Experiment gives BaMnO3 (P63/mmc) a volume of 13.54 Å³/atom (diffraction).
Q: What does PBEsol give for BaMnO3 (space group P63mc) (no spin)?
A: The atomic volume is 12.8 Å³/atom.

Q: What does PBEsol give for CdCrSe2 (space group R3m) (uniaxial strain ε = -1% along [11-20])?
A: The atomic volume is 25.6 Å³/atom.

Measurements on unstrained ZrZn2 (Fd-3m) find a volume of 16.86 Å³/atom (diffraction).
Task: estimate the optB88-vdW result for C15 ZrZn2 (space group Fd-3m) (-2% uniaxial strain along [001]).
Answer: atomic volume 16.3 Å³/atom

Experiment gives unstrained GaAs (F-43m) a volume of 22.59 Å³/atom (diffraction).
Task: estimate the MACE-MPA-0 (machine-learned potential) result for gallium arsenide (uniaxial strain ε = -1% along [111]).
Answer: atomic volume 23.5 Å³/atom